Simulation summary

Calculations on monoclinic Bi₂GaSbTe₆ (Cm, no. 8) with rev-vdW-DF2 yield a lattice parameter along the a axis of 20.50 Å, a unit cell dimension b of 4.287 Å, a c of 7.489 Å, a density of 7.014 g/cc, an average distance from each atom to its closest neighbor of 2.960 Å and a β angle of the conventional unit cell of 98.36 °. Calculations on HfZrCrN3 (P3m1) (+1.5% uniaxial strain along [1-100]) with PBEsol yield a lattice parameter along the a axis of 3.184 Å, a c of 7.269 Å, a density of 9.552 g/cc, an average distance from each atom to its closest neighbor of 2.157 Å, a shortest Hf–neighbor distance in the first coordination shell of 2.189 Å and a longest Hf–neighbour distance in the first coordination sphere of 2.252 Å. Calculations on Hf2TiNbN4 (Pmn21) with PBE yield a lattice parameter along the a axis of 3.062 Å, a unit cell dimension b of 10.82 Å, a c of 5.294 Å, a density of 10.48 g/cc, an average distance from each atom to its closest neighbor of 2.196 Å and a shortest Ti–neighbor distance in the first coordination shell of 2.178 Å. With PBEsol, we obtain for Pb2SnTiO6 (Fm-3m) (at 6 GPa) a lattice parameter along the a axis of 7.908 Å, a density of 9.093 g/cc, an average distance from each atom to its closest neighbor of 2.112 Å, a shortest Sn–neighbor distance in the first coordination shell of 2.025 Å, a longest Sn–neighbour distance in the first coordination sphere of 2.025 Å and a volume change of -3.112 %. With PBE, we obtain for zinc-blende Sn₀.₅Ge₀.₅ (+1% uniaxial deformation along [111]) a lattice parameter along the a axis of 6.227 Å, a density of 5.265 g/cc, an average distance from each atom to its closest neighbor of 2.694 Å, a shortest Sn–neighbor distance in the first coordination shell of 2.694 Å, a longest Sn–neighbour distance in the first coordination sphere of 2.704 Å and an average transverse strain of -0.205 %. Calculations on monoclinic Se₅TaV (Pm, no. 6) with PBE+D3(BJ) yield a lattice parameter along the a axis of 6.401 Å, a unit cell dimension b of 3.765 Å, a c of 8.471 Å, a density of 5.407 g/cc, an average distance from each atom to its closest neighbor of 2.315 Å and a β angle of the conventional unit cell of 109.5 °. With r2SCAN, we obtain for orthorhombic ordered InTe₀.₅S₀.₅ (Fmmm, no. 69) a lattice parameter along the a axis of 6.984 Å, a unit cell dimension b of 11.74 Å, a c of 11.77 Å, a density of 5.357 g/cc and an average distance from each atom to its closest neighbor of 2.829 Å. Calculations on Pt2Al3 (P-3m1) (at 16 GPa) with r2SCAN yield a lattice parameter along the a axis of 4.091 Å, a c of 5.075 Å, a density of 10.63 g/cc, an average distance from each atom to its closest neighbor of 2.447 Å, a shortest Pt–neighbor distance in the first coordination shell of 2.432 Å and a longest Pt–neighbour distance in the first coordination sphere of 2.903 Å. Measurements on Pt2Al3 (hexagonal, P-3m1) at ambient pressure find a = 4.209 Å. Measurements on Pt2Al3 (phase not stated) at ambient pressure find a density of 9.862 g/cm³ (phase stable below 1794 K, X-ray). With PBEsol, we obtain for hexagonal Ru₃Si₂Y (P6/mmm, no. 191) a lattice parameter along the a axis of 5.489 Å, a c of 3.614 Å, a density of 7.894 g/cc, an average distance from each atom to its closest neighbor of 2.531 Å, a shortest Y–neighbor distance in the first coordination shell of 3.169 Å and a longest Y–neighbour distance in the first coordination sphere of 3.614 Å. With PBEsol, we obtain for Mg3ZnO4 (P4/mmm) a lattice parameter along the a axis of 2.991 Å, a c of 8.449 Å, a density of 4.443 g/cc, an average distance from each atom to its closest neighbor of 2.103 Å and a shortest interatomic distance involving Zn of 2.115 Å. With PBEsol, we obtain for orthorhombic ordered Sn₀.₃₇₅Ge₀.₃₇₅Si₀.₂₅ (Pmm2, no. 25) (+1% uniaxial deformation along [010]) a lattice parameter along the a axis of 4.173 Å, a unit cell dimension b of 4.265 Å, a c of 11.88 Å, a density of 4.950 g/cc, an average distance from each atom to its closest neighbor of 2.540 Å and a shortest Si–neighbor distance in the first coordination shell of 2.467 Å. With PBEsol, we obtain for cubic CdLu₂Se₄ (Fd3̄m, no. 227) a lattice parameter along the a axis of 11.45 Å, a density of 6.888 g/cc, an average distance from each atom to its closest neighbor of 2.674 Å, a shortest Lu–neighbor distance in the first coordination shell of 2.776 Å and a longest Lu–neighbour distance in the first coordination sphere of 2.776 Å. Experiment gives it a = 11.5 Å (spinel) and a density of 6.7 g/cm³ (spinel). With PBEsol, we obtain for trigonal ordered In₀.₂₅Ga₀.₇₅N (P3m1, no. 156) (-3% uniaxial deformation along [0001]) a lattice parameter along the a axis of 3.288 Å, a c of 10.38 Å, a density of 6.489 g/cc, an average distance from each atom to its closest neighbor of 1.945 Å, a shortest In–neighbor distance in the first coordination shell of 2.062 Å and a longest In–neighbour distance in the first coordination sphere of 2.139 Å. With PBEsol, we obtain for rhombohedral ordered Ga₀.₅Al₁.₅O₃ (R3̄, no. 148) a lattice parameter along the a axis of 4.848 Å, a c of 13.91 Å, a density of 4.342 g/cc, an average distance from each atom to its closest neighbor of 1.866 Å, a shortest Al–neighbor distance in the first coordination shell of 1.842 Å and a longest Al–neighbour distance in the first coordination sphere of 2.007 Å. Calculations on orthorhombic ordered Hf₀.₅Zr₀.₅O₂ (Cmmm, no. 65) (+3% uniaxial deformation along [100]) with PBEsol yield a lattice parameter along the a axis of 7.032 Å, a unit cell dimension b of 6.855 Å, a c of 3.190 Å, a density of 7.208 g/cc, an average distance from each atom to its closest neighbor of 2.091 Å and a shortest Hf–neighbor distance in the first coordination shell of 2.072 Å. With PBE+D3(BJ), we obtain for hexagonal SeTeZr (P6̄m2, no. 187) (+2% uniaxial deformation along [112̄0]) a lattice parameter along the a axis of 3.715 Å, a c of 13.19 Å, a density of 6.157 g/cc, an average distance from each atom to its closest neighbor of 2.794 Å, a shortest Se–neighbor distance in the first coordination shell of 2.714 Å and a longest Se–neighbour distance in the first coordination sphere of 2.735 Å. With PBE, we obtain for trigonal FeGe₇Hf₈Ti₂ (P3̄1m, no. 162) a lattice parameter along the a axis of 8.172 Å and a c of 5.554 Å. Calculations on tetragonal magnesium oxide (P4₂/mnm, no. 136) (+2% uniaxial deformation along [001]) with PBEsol yield a lattice parameter along the a axis of 5.455 Å, a c of 3.340 Å, a density of 2.693 g/cc, an average distance from each atom to its closest neighbor of 1.961 Å, a shortest Mg–neighbor distance in the first coordination shell of 1.961 Å and a longest Mg–neighbour distance in the first coordination sphere of 2.001 Å. In the lab, unstrained MgO (periclase, Fm-3m) shows a density of 3.58 g/cm³ (298 K). With PBE, we obtain for rhombohedral manganese selenide (R3̄m, no. 166) (-1% (0001) biaxial strain) a lattice parameter along the a axis of 3.782 Å, a c of 9.393 Å, a density of 5.733 g/cc, an average distance from each atom to its closest neighbor of 2.687 Å, a shortest Mn–neighbor distance in the first coordination shell of 2.687 Å and a longest Mn–neighbour distance in the first coordination sphere of 2.687 Å. Experimentally, unstrained MnSe (cubic, Fm-3m) has a density of 5.59 g/cm³ (288 K). Calculations on tetragonal Mn₃O₇Rb₂ (P4̄2₁m, no. 113) with PBE+U yield a lattice parameter along the a axis of 8.639 Å and a c of 5.974 Å. Calculations on orthorhombic BiSbTe₃ (Immm, no. 71) with r2SCAN yield a lattice parameter along the a axis of 4.370 Å, a unit cell dimension b of 6.422 Å, a c of 23.61 Å, a density of 7.153 g/cc and an average distance from each atom to its closest neighbor of 3.089 Å. Calculations on tetragonal BaO₆SrZr₂ (I4̄2m, no. 121) with PBE yield a lattice parameter along the a axis of 5.888 Å, a c of 8.454 Å, a density of 5.704 g/cc and an average distance from each atom to its closest neighbor of 2.237 Å. With PBEsol, we obtain for WP2 (C2/m) (+1% biaxial strain in the (100) plane) a lattice parameter along the a axis of 8.447 Å, a unit cell dimension b of 3.181 Å, a c of 7.527 Å, a density of 9.289 g/cc, an average distance from each atom to its closest neighbor of 2.385 Å and a shortest P–neighbor distance in the first coordination shell of 2.190 Å. In experiments on WP2 (alpha, monoclinic OsGe2-type, C2/m), a = 8.49, b = 3.162, c = 7.456 Å (single crystal, single-crystal X-ray diffraction, on the paper's own axes). In experiments on unstrained WP2 (α, C2/m), the density is 9.3 g/cm³. With PBEsol, we obtain for trigonal ordered Cd₀.₅Hg₀.₅Te (P3m1, no. 156) a lattice parameter along the a axis of 4.592 Å, a c of 7.525 Å, a density of 6.865 g/cc and an average distance from each atom to its closest neighbor of 2.813 Å.